First-principles data

GW (G0W0@PBE) gives PbSbAsO6 (space group P312) a calculated band gap of 3.63 eV.

PBEsol+D3(BJ) gives a (11-20)-oriented surface of AgTlSe2 (space group R3m) (t_film = 6.5 Å) a calculated band gap of 0.22 eV. When bulk AgTlSe2 (phase not stated) is measured, the band gap is 0.7 eV.

PBE0@PBE gives a (0 0 1)-oriented surface of Mg3Zn2O5 (space group Immm) (t_film = 22.7 Å) a calculated band gap of 3.64 eV.

DFT-HSE06 predicts that half-Heusler ScPdSb has a calculated band gap of 0.53 eV. Measurements on it find a band gap of 0.23 eV.

HSE06@PBE gives Cs2CdPbBr6 (space group P4/mmm) a calculated band gap of 2.01 eV.

HSE06@PBE gives a 2D sheet of beta-triniobium octabromide (2-layer) a calculated band gap of 0.30 eV. Experimentally, bulk Nb3Br8 (layer-dimerized low-temperature phase, R-3m) has an optical gap of 0.37 eV (single crystal, FTIR transmission spectroscopy).

DFT-HSE06 gives Al4As3P (space group P-43m) a calculated band gap of 1.98 eV.

HSE06@PBE predicts that a (1 1 0)-oriented surface of cubic gallium(III) phosphide (t_film = 5.8 Å) has a calculated band gap of 1.13 eV. As measured, bulk GaP (sphalerite, F-43m) has a band gap of 2.24 eV (298 K).

HSE06@PBE predicts that a 2D sheet of W2SSe3 (space group C2/m) (1L) has a calculated band gap of 2.17 eV.

HSE06@PBE gives Cs2PbCdBr3Cl3 (space group Cmmm) a calculated band gap of 2.48 eV.

DFT-HSE06 predicts that anatase-type zirconium oxide (space group I41/amd) has a calculated band gap of 5.53 eV. In experiments on ZrO2 (phase not stated), the band gap is 5.8 eV (gate oxide).

rVV10 gives TaSnSe4 (space group P2/m) a calculated band gap of 0.00 eV.

DFT-r2SCAN predicts that a (11-20)-oriented surface of GaAlNAs (space group P3m1) (t_film = 7.2 Å) has a calculated band gap of 0.87 eV.

DFT-PBE gives the (100) surface of CaMnO3 (space group Pnma) (10.7 Å film) (remark: not the ground state) a calculated band gap of 0.35 eV. In the lab, bulk CaMnO3 (Pnma) shows an optical gap of 1.55 eV (at room temperature, from the onset of optical conductivity).

DFT-PBEsol predicts that the (11-20) surface of ZrSiC2 (space group P3m1) (6.6 Å film) (remark: doubtful: the cells may differ in a second way, such as a distortion that only some of them made, so their differences needn't come from the stated change) has a calculated band gap of 0.66 eV.

RPBE+D3 predicts that a 2D sheet of 4H-tin(IV) sulfide (4-layer) has a calculated band gap of 1.37 eV. In experiments on bulk SnS2 (4-layer polytype, P63mc), the band gap is 2.22 eV (optical absorption).